Calculated properties

According to r2SCAN, Mg substituting for Ni in Ni3In (P63/mmc) (1 in 18) has a spin polarization ratio near the Fermi energy of -24.10 %, a total magnetic moment per cell of 2.35 μ_B and a largest local spin magnetic moment μ_spin of 0.236 μ_B. According to HSE06, Sr2GeO4 (I4/mmm) has a calculated E_gap of 4.63 eV. According to SOGGA, the (110) surface plane of Ir3Sc2Y (P4/mmm) (d_slab = 9.2 Å) (remark: doubtful) has an electronic density of states near the Fermi level (within about 0.2 eV) of 0.668 states/eV per atom. According to vdW-DF, the (001) surface plane of BaAsF (Cmcm) (d_slab = 8.7 Å) (remark: doubtful: it includes the strain energy of another functional's geometry) has a surface energy γ of 0.51 J m⁻². According to LDA, an Al_{In} center (site 2 of 3) in In3B3P5As (P3m1) (sublattice concentration 1/9) (remark: doubtful: it includes the strain energy of another functional's geometry) has a substitutional energy of -1.49 eV. According to PBEsol, Mn2CrSrF8 (Cmmm) (remark: not the ground state) has a Debye temperature derived from elastic moduli of 313.9 K. According to PET-OMat-S (machine-learned potential), δ′-NbN (P63/mmc) has an average volume per atom of 10.9 A^3/atom. Experimentally, NbN (P63/mmc) has a volume of 10.55 Å³/atom (diffraction). At the PET-MAD-S 1.6 (machine-learned potential) level, a Zr_{Hf} center (site 2 of 2) in GaHf4GeC2 (P-6m2) (sublattice concentration 1/16) shows a substitutional energy of -0.04 eV.